DFT (r2SCAN) gives Bi₆AgPt in R-3 (remark: doubtful) an average DOS within approximately ±0.4 eV of the Fermi level of 0.463 states/eV per atom.

hybrid DFT (HSE06) gives Ni-site Fe (Fe(Ni)) (site 2 of 2) in kagome-staircase nickel orthovanadate (1 out of 6) (remark: doubtful) a calculated widest gap in the density of states around EF of 1.970 eV. In experiments on undoped Ni3V2O8 (Kagome staircase, commensurate antiferromagnetic state, Cmce), the band gap is 2.35 eV (single crystal, 1.6 K, optical absorption).

DFT (r2SCAN) gives a neutral native vanadium interstitial in VRbP₂S₇ in C2 (simulation box of 33 atoms) a total spin moment ms of the cell of 5 Bohr magnetons and a maximum local spin moment of 1.785 Bohr magnetons.

DFT (r2SCAN) gives the trihafnium tetranitride(001) surface in C2/m (16.2 Å slab) a surface energy σ of 1.5 J/m².

DFT (PBEsol) gives CuFeSb in P4/nmm (remark: without LO-TO splitting) a highest optical phonon frequency at Γ of 253 1/cm.

PET-MAD-S 1.6 (machine-learned potential) gives Al₂PdPtLa in P4/nmm a G_Hill of 18.74 GPa, a Young's modulus E in the Hill approximation of 52.86 GPa, a C11 of 137.4 GPa, a C12 of 59.87 GPa, a C13 of 88.88 GPa and a C33 of 138.4 GPa.

DFT (PBEsol) predicts that the lead zirconium oxide(001) surface in P2₁/c (11.3 Å slab) has a surface energy σ of 0.6 J/m².

evGW0@r²SCAN predicts that Si-site Pd (Pd(Si)) in wurtzite carborundum (1 out of 24) (remark: doubtful) has a calculated widest gap in the density of states around EF of 1.263 eV. Measurements on undoped SiC (2H, P63mc) find a band gap of 3.2 eV.